L10 NiFe (space group P4/mmm), +1.6% uniaxial strain along [001] by DFT-PBE => average volume per atom 11.4 A^3/atom; vs observed: unstrained NiFe (P4/mmm): volume = 11.49 Å³/atom (diffraction)
GeBiSbTe4, freestanding sheet, +1% uniaxial strain in its plane, at right angles to a shortest lattice vector by DFT-PBE => conduction-band effective mass 0.11 m₀
PbCdSe2 (lead cadmium selenide) (space group R-3m, #166) by DFT-PBE => conduction-band effective mass 0.20 m₀
Li8ZrO6 (lithium zirconium oxide) (space group R-3, #148) by HSE06@PBE => computed band gap 6.97 eV
tetragonal WSi2 by SCAN => DOS at EF 0.061 states/eV per atom, energy per atom referenced to the P6422 structure -75.64 meV per atom
NaLaMn2O6 (sodium lanthanum manganese oxide) (space group P4/mmm, #123), -0.8% uniaxial strain along [110] by DFT-PBEsol (remark: not the ground state) => unit-cell parameter a 3.734 angstrom, length of lattice vector c 7.612 angstrom, crystallographic density Dx 5.753 g/cm³, avg. NN distance rNN 2.015 angstrom, shortest La nearest-neighbour distance 2.581 angstrom, first-shell La bond distance (max.) 2.654 angstrom
BaGe (barium germanide) (space group Cmcm, #63) by DFT (LDA) => computed band gap 0.00 eV
ordered TiI1.5Br1.5 (space group Pm, #6) by DFT (LDA) (remark: doubtful) => DOS within ~0.2 eV of EF 0.653 states/eV per atom